Calculated properties

HSEsol predicts that a (100) slab of Pt2Cu5Ge [No. 55] (7.9 Å thin film) (remark: doubtful: it includes the strain energy of another functional's geometry) has a γ_surf of 1.76 J m-2.

r2SCAN+D4 gives a (001) slab of barium triselenide [No. 63] (5.8 Å thin film) an electron affinity χ of 3.90 eV.

r²SCAN gives Br substituting for Te (site 1 of 2) in La8GeP3Te4 [R-3m] (1 in 8) a unit-cell edge length a of 8.772 angstrom, a unit-cell edge length c of 22.41 angstrom, an avg. dopant–NN distance (6 neighbors) of 3.288 angstrom and a volume change per atom of -0.665 %.

r²SCAN gives Mo_Si in chalcopyrite magnesium silicon phosphide [No. 122] (1 in every 16 substituted) a total spin magnetic moment of the cell of 2 μ_B and a maximum spin magnetic moment on a single atom of 1.226 μ_B.

AM05 predicts that Hf4InN [No. 10] (remark: doubtful: it includes the strain energy of another functional's geometry) has a ΔEf of -0.77 eV atom⁻¹.

PET-OMat-S (machine-learned potential) predicts that Bi_Cu in CuAu-ordered copper indium sulfide (1 in every 8 substituted) has a ΔE_sub of 2.13 eV.

PBEsol gives a (010) slab of K2Ni3S4 [No. 70] (9.9 Å thin film) an electron work function of 4.12 eV.

vdW-DF3-opt1 gives Cu substituting for Ge in Sc2CoAl4Ge2 [I4/mmm] (1 in 8) (remark: doubtful: it includes the strain energy of another functional's geometry) a ΔE_sub of 1.09 eV.

LDA predicts that Ge_P (site 2 of 2) in CsSiP2O7F [No. 4] (1 in every 8 substituted) (remark: doubtful: it includes the strain energy of another functional's geometry) has a ΔE_sub of 5.18 eV.

r²SCAN gives Bi_Ca in a sheet of CaMgSbI (1 in every 8 substituted) (remark: doubtful: the moment doesn't fit the electron count, so bands are partly filled on this k-mesh) a total spin magnetic moment of the cell of 0.556 μ_B and a maximum spin magnetic moment on a single atom of 0.221 μ_B.

rev-vdW-DF2 gives Se_i^{0} in TaWSe4 [No. 187] (calculated in a cell of 24 atoms) (remark: doubtful: the cells may differ in a second way, such as a distortion that only some of them made, so their differences needn't come from the stated change) a density of states N(E) averaged over approximately EF ± 0.4 eV of 0.347 states/eV per atom.

r²SCAN predicts that Sn_P (next to 1 La, 2 Sc and 3 Y) in LaY2ScP4 [No. 10] (1 in every 16 substituted) has a unit-cell edge length a of 7.012 angstrom, a b-axis lattice constant of 4.057 angstrom, a unit-cell edge length c of 7.035 angstrom, an avg. dopant–NN distance (6 neighbors) of 3.004 angstrom and a volume change per atom of 1.587 %.

r²SCAN predicts that a (100) slab of CaScTiPt2 [No. 119] (6.6 Å thin film) has a γ_surf of 1.41 J m-2.

LDA gives Ta2NbC3 [No. 63] a density of states N(E) averaged over approximately EF ± 0.4 eV of 0.319 states/eV per atom.

GAM predicts that Ni_Co in InCoSb [No. 216] (1 in every 8 substituted) has a density of states N(E) averaged over approximately EF ± 0.4 eV of 0.678 states/eV per atom.

PET-MAD-S 1.6 (machine-learned potential) predicts that BaRhPdSb2 [No. 129] has a ΔEf of -0.86 eV atom⁻¹.

PET-OMat-S (machine-learned potential) gives Mn2Pd6Ag [No. 12] (remark: not the ground state) a mean atomic volume of 15.5 A^3/atom.

PBEsol gives a slab model of the (110) surface of TiV5 (slab thickness ca. 14 Å, Miller indices {211} in the underlying cubic lattice, Nb substitution at the outermost V positions) an electron work function of 3.75 eV.

PET-OMat-S (machine-learned potential) gives Sn2Ge6Se3STe4 [No. 6] a Hill shear modulus of 17.54 GPa, a Young's modulus E in the Hill approximation of 44.13 GPa, an ω_max(Γ) of the simulation cell of 217.4 cm⁻¹, a mixing energy relative to SnGe3Se2Te2 and SnGe3S2Te2 in the R3m structure of -0.120 meV/atom, a Hill-averaged Poisson ratio of 0.258 and a speed of sound (longitudinal, polycrystalline) of 3.106 km/s.

r2SCAN+rVV10 predicts that a (010) slab of Ga3Al2P4Sb [No. 44] (5.9 Å thin film) has a γ_surf of 1.02 J m-2.

PBEsol predicts that Ni_Cr in HfCrAl6 [No. 123] (1 in every 4 substituted) has a density of states N(E) averaged over approximately EF ± 0.4 eV of 0.377 states/eV per atom, a degree of spin polarisation around EF of -3.82 %, a total spin magnetic moment of the cell of 4.613 μ_B and a maximum spin magnetic moment on a single atom of 1.961 μ_B.

rVV10 predicts that As2Te3 [C2/m] has a mean atomic volume of 29.6 A^3/atom.

r²SCAN predicts that a neutral Hf vacancy in Hf3Zr3IrSb2 [P31m] (27-atom cell) has a maximum change in position of a host atom of 0.224 angstrom.

vdW-DF2 gives a neutral Rb vacancy in Rb2Na3Br5 [C2/m] (30-atom cell, from the pure elements) (remark: doubtful: it includes the strain energy of another functional's geometry) a formation energy E_f of 4.72 eV.

vdW-DF2 predicts that Ta_Zn in wurtzite zinc selenide [No. 186] (with 6.25% tantalum) (remark: doubtful: the moment doesn't fit the electron count, so bands are partly filled on this k-mesh) has a total spin magnetic moment of the cell of 2.037 μ_B and a maximum spin magnetic moment on a single atom of 1.156 μ_B.

r²SCAN predicts that ZrNiSi [No. 62] has a D_calc of 6.634 g cm⁻³, an average nearest-neighbour interatomic distance of 2.470 angstrom, a unit-cell edge length a of 6.468 angstrom, a b-axis lattice constant of 3.800 angstrom, a unit-cell edge length c of 7.251 angstrom and an avg. distance from Ni to its 4 NNs of 2.401 angstrom. Experimentally, it has a = 6.47, b = 3.815, c = 7.263 Å (quoted from experiment, on the paper's own axes).

mBEEF predicts that I substituting for Te (next to 3 Sn) in HfSnSe2Te2 [P3m1] (1 in 8) (remark: doubtful: it includes the strain energy of another functional's geometry) has a ΔE_sub of -0.54 eV.

HSE06 gives Ti_Sc in a sheet of scandium oxybromide (1 in every 8 substituted) a unit-cell edge length a of 3.550 angstrom, a b-axis lattice constant of 3.925 angstrom, a thickness d from the bottommost to the topmost atom of 5.816 angstrom, an avg. dopant–NN distance (4 neighbors) of 2.080 angstrom and a relative change in area per atom of -0.671 %.

r²SCAN gives Ga4NAs2Sb [No. 121] a mean atomic volume of 20.4 A^3/atom.

PBEsol gives a (010) slab of LaTaN2O [No. 11] (5.8 Å thin film) a γ_surf of 1.16 J m-2.

HSE06+D3 predicts that a freestanding sheet of NbS2Br2 [No. 12] (2-layer) has an average nearest-neighbour interatomic distance of 2.374 angstrom, a thickness d from the bottommost to the topmost atom of 10.73 angstrom and an average interlayer spacing of 6.704 angstrom.

HSE06 predicts that Bi_Sb in Y2Pt9Sb [No. 123] (1 in every 4 substituted) (remark: doubtful: it includes the strain energy of another functional's geometry) has a ΔE_sub of 0.72 eV.